Simulation summary

Formula, Space group, Case, Functional, Remark, Result, measured
L10 manganese aluminum, -, -, GGA-PBE, -, mass density 5.145 g/cm³; mean NN distance 2.615 Å; a 2.751 Å; cell parameter along the c axis 3.495 Å; average distance from the Al site to its 12 nearest neighbors 2.660 Å, "a = 2.77, c = 3.54 Å (τ, tetragonally distorted CsCl type); MnAl (τ (L1_0), P4/mmm): density 5.2 g/cm³"
ordered Hf0.75Ti0.25S2, -, freestanding sheet, GGA-PBE, -, theoretical minimum direct energy gap 0.603 eV, -
ordered Sr0.5Ca0.5ZrO3, P4/mmm, -, r²SCAN+rVV10, -, volume 14.0 Å3/atom, -
Cd4Se3Te, P3m1, -1.2% biaxial strain in the (0001) plane, GGA-PBE, -, volume 30.9 Å3/atom, -
Nb2AsP, Imm2, -, r2SCAN meta-GGA, doubtful, density of electronic states g(E) within roughly 0.2 eV on either side of the Fermi level 0.153 states/eV per atom, -
Ge2SbSe2I3, Cmcm, -, rev-vdW-DF2, -, electron effective mass m* 0.29 m_0, -
WSnS4, Imma, -, MACE-MPA-0 (machine-learned potential), -, lowest ω_opt(Γ) (< 0 if imaginary) -154.5 1/cm, -
trirutile Li2CrF6, P42/mnm, -, PBE+U, -, a 4.658 Å; cell parameter along the c axis 9.009 Å, -
ordered In0.625Al0.375P, R3m, "R3m-type order, 12% pairs of dissimilar atoms", GGA-PBEsol, -, theoretical minimum direct energy gap 1.025 eV, -
alpha-germanium, -, -, GFN1-xTB (tight binding), -, empirical-model Hv 5.037 GPa; aggregate compressional wave velocity V_P 4.799 km s⁻¹; v_t (polycrystal) 2.597 km s⁻¹; θ_D from elastic constants 297.6 K, "Knoop hardness 7.65 GPa, longitudinal speed of sound 5.18 km/s (293 K), transverse speed of sound 3.2 km/s (cubic), Debye temperature 360 K (3-layer polytype, calorimetric, fitted where Cm = half of 3R)"
ZrNiSi2, P4mm, -, GGA-PBEsol, -, ΔE_f -0.61 eV/atom, -
RbGeBr2I, P4/mmm, -, GGA-PBE, -, lowest ω_opt(Γ) (< 0 if imaginary) -90.60 1/cm, -
Sc2InN3, Immm, -3.6% uniaxial strain along [100], SevenNet-l3i5 (machine-learned potential), -, volume 11.9 Å3/atom, -
Cs2TeI6 (cesium tellurium iodide), Fm-3m, -, DFT-LDA, -, volume 40.6 Å3/atom, -
Pb2Hg3SeTe4, Imm2, +3.6% shear deformation between [001] and [100], HSE06 hybrid DFT, -, theoretical bandgap energy 0.92 eV, -
Sr3TiCr2O9, P-3m1, -, PBE+U, -, a 5.587 Å; cell parameter along the c axis 13.73 Å, -
Al5P4As, Imm2, -1% uniaxial strain along [100], PBE+D3(BJ), -, direction-averaged hole mass m_h (harmonic mean) 0.432 m_0, -
MgHfO3 (magnesium hafnate), P4mm, -, DFT-LDA, -, a 3.930 Å; cell parameter along the c axis 4.244 Å; mass density 6.355 g/cm³; mean NN distance 1.998 Å, -
ZrTa2Ni3Si6, Immm, -, GGA-PBE, -, ΔE_f -0.59 eV/atom, -
zinc-blende ZnSe, -, -, PET-OMAD-S+D3(BJ) (machine-learned potential), -, volume 21.7 Å3/atom, volume 22.55 Å³/atom (diffraction)
willemite-II silicon nitride, -, -1.5% biaxial strain parallel to (111), GGA-PBE, -, lowest ω_opt(Γ) (< 0 if imaginary) 272.6 1/cm; ε_∞ (isotropic average) 4.670, unstrained Si3N4 (amorphous): electronic permittivity 3.8
ordered Cd0.25Zn0.75S, P3m1, +0.75% biaxial strain parallel to (10-10), r²SCAN+D4, -, strain energy 0.938 meV atom⁻¹; ⟨σ_∥⟩ (tension positive) 0.957 GPa, -
AsSbSeTe2, -, "freestanding sheet, biaxially strained in plane by +3%", HSE06 hybrid DFT, -, electron affinity χ 4.74 eV, -
γ′-trinickel aluminide, Pm-3m, under 8 GPa, r2SCAN meta-GGA, -, density of electronic states g(E) within roughly 0.2 eV on either side of the Fermi level 0.561 states/eV per atom; avg. Fermi velocity v_F 3.274 10⁵ m/s; spin polarisation near the Fermi level -62.11 %; largest atomic spin magnetic moment 0.319 Bohr magnetons, "Ni3Al (cubic Cu3Au type (L1_2), Pm-3m) at ambient pressure: ordered moment 0.075 μB (for Ni, magnetisation)"